Crystal, Space group, System, Method, Result, observed
franklinite (Fe2ZnO4), -, using the r2SCAN+U-optimized structure, r2SCANh, calculated smallest direct gap 2.31 eV, "smallest direct gap = 2.3 eV (spinel, optical)"
cubic VN, -, -, BLYP, longitudinal acoustic velocity (vL) 8.61 km s⁻¹; transverse acoustic velocity 4.79 km s⁻¹; characteristic Debye temperature Θ 759 K, "Debye temperature = 527 K (NaCl type, 298 K, diffraction, X-ray Debye-Waller factors)"
mixed-valence perovskite AuCsI3, -, cell and ions relaxed in r2SCAN+rVV10, evGW0, calculated bandgap 1.14 eV, band gap = 1.31 eV
orthorhombic IrV, -, -, r2SCAN+D4, magnetic moment 0.00 Bohr magnetons per atom, -
B2 LuIr, Pm-3m, -, PBE+D3, μ_spin(Ir) 0.00 μB, -
Ti2GaN, P63/mmc, -, optB86b-vdW, volume per atom 12.9 Å^3/atom, -
InBiBa2S5, #36, -, PBE0, volume per atom 27.6 Å^3/atom, "volume = 27.36 Å³/atom (293 K, diffraction)"
Nb2K3AsSe11, #9, -, r2SCAN-L, E_form -0.83 eV atom⁻¹, -
fluorite UO2, -, -, revPBE+D3, E_form -3.10 eV atom⁻¹, "formation enthalpy = -1085 kJ/mol (cubic, 298 K)"
Re3B, #63, -, revTPSS, volume per atom 12.2 Å^3/atom, volume = 12.21 Å³/atom (diffraction)
SnCu2Tl2S4, #72, -, optB88-vdW, E_form -0.38 eV atom⁻¹, -
hexagonal CuS, -, -, r2SCAN0, E_form -0.31 eV atom⁻¹, "formation enthalpy = -53.1 kJ/mol, or -0.275 eV/atom (covellite, 298.15 K)"
filled skutterudite Ru4LaSb12, -, -, r2SCAN+D4, E_form -0.43 eV atom⁻¹, -
CsCl-type CuSc, -, -, optB86b-vdW, E_form -0.30 eV atom⁻¹, -
Ba4Ru3O10, Cmce, -, vdW-DF2, bulk modulus B 92 GPa, bulk modulus = 113.3 GPa (X-ray diffraction to 5.4 GPa)
Co2Si, Pnma, -, rVV10, volume per atom 10.8 Å^3/atom, volume = 10.89 Å³/atom (diffraction)
skutterudite IrSb3, -, with r2SCAN cell and atomic positions, PBEsol-1/2, calculated smallest direct gap 0.20 eV, -
PtTe, #166, -, BEEF-vdW, a 4.044 angstrom; unit-cell parameter c 20.872 angstrom, "a = 3.958, c = 19.819 Å (295 K, powder X-ray diffraction)"
Bi12GeO20, I23, -, vdW-DF3-opt2, bulk modulus B 61 GPa, "bulk modulus = 63 GPa (powder, synchrotron X-ray diffraction under pressure)"
EuSe2, #140, -, PBE, μ_spin(Eu) 6.71 μB, -
CuV2S4, Fd-3m, -, rev-vdW-DF2, a 9.778 angstrom, a = 9.808 Å (spinel)
MnNa2Ge2Se6, #140, -, LAK, μ_spin(Mn) 4.37 μB, -
baddeleyite (ZrO2), -, -, revPBE+D3, a 5.129 angstrom; b-axis lattice constant 5.249 angstrom; unit-cell parameter c 5.290 angstrom; angle β between lattice vectors a and c 99.15 °, "a = 5.147, b = 5.204, c = 5.313 Å (X-ray powder diffraction, on the paper's own axes)"
rock-salt RbH, Fm-3m, -, r²SCAN, E_form -0.25 eV atom⁻¹, "formation enthalpy = -52.3 kJ/mol, or -0.271 eV/atom (single crystal, 298 K)"
CuBaSF, #129, with r2SCAN cell and atomic positions, HSE06 with spin-orbit coupling, calculated bandgap 2.76 eV, "band gap = 3.2 eV (P4/nmm, 298 K, bulk, undoped)"
TiCaSiO5, #15, -, MS2, a 6.578 angstrom; b-axis lattice constant 8.695 angstrom; unit-cell parameter c 7.044 angstrom; angle β between lattice vectors a and c 113.88 °, -
PbCl2-type SnCl2, -, -, "PET-OMat (a learned potential that was trained on PBE), at its own relaxed structure and not DFT's", E_form -1.00 eV atom⁻¹, "formation enthalpy = -325.1 kJ/mol (298 K, tabulated standard enthalpy of formation)"
CrSi, P213, -, PBE+D3, magnetic moment 0.00 Bohr magnetons per atom, -
matlockite-type SrClF, -, -, r2SCANh, bulk modulus B 55 GPa, bulk modulus = 61 GPa
terbium iron garnet (Fe5Tb3O12), -, -, BEEF-vdW, C33 233 GPa; C44 66.5 GPa; C66 66.5 GPa, -
CaC2, I4/mmm, -, B3LYP, calculated smallest direct gap 4.38 eV, -
spinel Cr2FeS4, -, -, optB88-vdW, μ_spin(Fe) 2.91 μB; μ_spin(Cr) 2.55 μB, "ordered moment = 4.2 μB (powder, for Fe, neutron diffraction), ordered moment = 2.9 μB (for Cr, 4.2 K, neutron powder diffraction)"